{"compound": "tetragonal AgCl₆Cs₂Sc", "space_group": "P4/mmm", "method": "PET-MAD-S 1.6 (machine-learned potential)", "remark": "without LO-TO splitting", "maximum zone-center phonon frequency (no LO-TO splitting) [cm-1]": 360}
{"compound": "PbAsO3", "space_group": "Fm-3m", "system": "at 4 GPa", "method": "MACE-MPA-0 (machine-learned potential)", "remark": "without LO-TO splitting", "maximum zone-center phonon frequency (no LO-TO splitting) [cm-1]": 507}
{"compound": "hexagonal MoS₄W", "space_group": "P-6m2", "system": "+2.25% equibiaxial strain in (0001), other strain components zero", "method": "PBE+D3(BJ)", "remark": "without LO-TO splitting", "maximum zone-center phonon frequency (no LO-TO splitting) [cm-1]": 455}
{"compound": "orthorhombic GeSi₃", "space_group": "Pmc2₁", "system": "+4.5% shear, axes [001] and [100]", "method": "GFN1-xTB (tight binding)", "remark": "without LO-TO splitting", "maximum zone-center phonon frequency (no LO-TO splitting) [cm-1]": 437, "lab value": "Si0.75Ge0.25 (diamond-type random alloy, Fd-3m): highest zone-centre phonon = 502 cm⁻¹ (film, 300 K, Raman scattering)"}
{"compound": "cubic CuO₃W", "space_group": "Pm-3m", "method": "GGA-PBEsol", "remark": "without LO-TO splitting", "maximum zone-center phonon frequency (no LO-TO splitting) [cm-1]": 676}
{"compound": "HfNbTi2O8", "space_group": "Cmm2", "method": "PET-OMat-S (machine-learned potential)", "remark": "without LO-TO splitting", "maximum zone-center phonon frequency (no LO-TO splitting) [cm-1]": 730}
{"compound": "orthorhombic Ge₂SeTe", "space_group": "Pmc2₁", "method": "rVV10", "remark": "without LO-TO splitting", "maximum zone-center phonon frequency (no LO-TO splitting) [cm-1]": 194}
{"compound": "HgAs2O6", "space_group": "P-31m", "system": "+2.25% biaxial strain in the (0001) plane", "method": "r2SCAN+rVV10", "remark": "without LO-TO splitting", "maximum zone-center phonon frequency (no LO-TO splitting) [cm-1]": 728}
{"compound": "rhombohedral AlAsGaSb", "space_group": "R3m", "system": "(0001) biaxial strain, ε = +1%", "method": "PBE+D3(BJ)", "remark": "without LO-TO splitting", "maximum zone-center phonon frequency (no LO-TO splitting) [cm-1]": 358}
{"compound": "geikielite (MgO₃Ti)", "space_group": "R-3", "method": "GGA-PBEsol", "remark": "without LO-TO splitting", "maximum zone-center phonon frequency (no LO-TO splitting) [cm-1]": 702, "lab value": "highest zone-centre phonon = 714 cm⁻¹ (powder, 293 K, Raman spectroscopy)"}
{"compound": "Ge3Si", "space_group": "P-3m1", "system": "-0.8% uniaxial strain along [0001]", "method": "GGA-PBE", "remark": "without LO-TO splitting", "maximum zone-center phonon frequency (no LO-TO splitting) [cm-1]": 385}
{"compound": "trigonal BIn₂Sb₃", "space_group": "P-3m1", "method": "PET-OMat-S (machine-learned potential)", "remark": "without LO-TO splitting", "maximum zone-center phonon frequency (no LO-TO splitting) [cm-1]": 310}
{"compound": "hexagonal MnTe", "space_group": "P6₃/mmc", "method": "PET-OMat-S (machine-learned potential)", "remark": "not the ground state; without LO-TO splitting", "maximum zone-center phonon frequency (no LO-TO splitting) [cm-1]": 154, "lab value": "MnTe (F-43m): highest zone-centre phonon = 190 cm⁻¹ (film, 17 K, Raman scattering)"}
{"compound": "L12 Ag₃In", "system": "under 20 GPa", "method": "GGA-PBEsol", "remark": "without LO-TO splitting", "maximum zone-center phonon frequency (no LO-TO splitting) [cm-1]": 218}
{"compound": "orthorhombic CrEu₂MnSb₄", "space_group": "Imm2", "method": "PET-OMat-S (machine-learned potential)", "remark": "without LO-TO splitting", "maximum zone-center phonon frequency (no LO-TO splitting) [cm-1]": 192}
{"compound": "rhombohedral BiS₂Tl", "space_group": "R-3m", "method": "GGA-PBEsol", "remark": "without LO-TO splitting", "maximum zone-center phonon frequency (no LO-TO splitting) [cm-1]": 237}
{"compound": "monoclinic Ag₂AlGaO₄", "space_group": "C2/m", "method": "rSCAN", "remark": "without LO-TO splitting", "maximum zone-center phonon frequency (no LO-TO splitting) [cm-1]": 606}
{"compound": "BaFeHfO4", "space_group": "I4mm", "method": "PET-OMat-S (machine-learned potential)", "remark": "without LO-TO splitting", "maximum zone-center phonon frequency (no LO-TO splitting) [cm-1]": 647}
{"compound": "monoclinic O₂SnZn", "space_group": "P2₁/m", "method": "PBE+D3(BJ)", "remark": "without LO-TO splitting", "maximum zone-center phonon frequency (no LO-TO splitting) [cm-1]": 570}
{"compound": "hexagonal BN₂Sc", "space_group": "P-6m2", "method": "rVV10", "remark": "without LO-TO splitting", "maximum zone-center phonon frequency (no LO-TO splitting) [cm-1]": 886}
{"compound": "tetragonal AlN₂Sc", "space_group": "P4/mmm", "system": "(001) biaxial strain, ε = -2%", "method": "GGA-PBE", "remark": "without LO-TO splitting", "maximum zone-center phonon frequency (no LO-TO splitting) [cm-1]": 602}
{"compound": "tetragonal CoFeNi", "space_group": "I4mm", "method": "EAM (force field)", "remark": "without LO-TO splitting", "maximum zone-center phonon frequency (no LO-TO splitting) [cm-1]": 263}
{"compound": "trigonal Ge₂PtZn", "space_group": "P-3m1", "method": "SevenNet-0 (machine-learned potential)", "remark": "without LO-TO splitting", "maximum zone-center phonon frequency (no LO-TO splitting) [cm-1]": 242}
{"compound": "MoOSe", "space_group": "P213", "method": "GGA-PBEsol", "remark": "without LO-TO splitting", "maximum zone-center phonon frequency (no LO-TO splitting) [cm-1]": 463}